With PBEsol, we obtain for PbMg2ZnTe4 [Pmm2] (remark: without LO-TO splitting) an ω_max(Γ) of 253 1/cm.

Calculations on Na6CrS4 [P6_3mc, hexagonal] with PET-OMat-S (machine-learned potential) (remark: without LO-TO splitting) yield an ω_max(Γ) of 280 1/cm.

With SevenNet-l3i5+D3(BJ) (machine-learned potential), we obtain for CeOI2 [R3m, rhombohedral] (remark: without LO-TO splitting) an ω_max(Γ) of 292 1/cm.

Calculations on YRh2GaPb [P4/nmm, tetragonal] with HSE06 (remark: doubtful: it relaxed to a cell whose proportions differ from the given one's by over 8%; without LO-TO splitting) yield an ω_max(Γ) of 243 1/cm.

With PET-OMat-S (machine-learned potential), we obtain for NbSnO4 [Cmmm] (remark: without LO-TO splitting) an ω_max(Γ) of 615 1/cm.

Calculations on RuCu2O2F4 [C2/m, monoclinic] with SevenNet-0 (machine-learned potential) (remark: without LO-TO splitting) yield an ω_max(Γ) of 920 1/cm.

Calculations on NaH [P6_3mc, hexagonal] (at the lattice parameters of AgH) with PBEsol (remark: without LO-TO splitting) yield an ω_max(Γ) of 1219 1/cm. Experimentally, unstrained NaH (Fm-3m) has a highest zone-centre phonon of 500.3 cm⁻¹ (powder, zone-centre TO phonon).

Calculations on Sn3CuAu2 [R-3c] with HSE06 (remark: without LO-TO splitting) yield an ω_max(Γ) of 201 1/cm.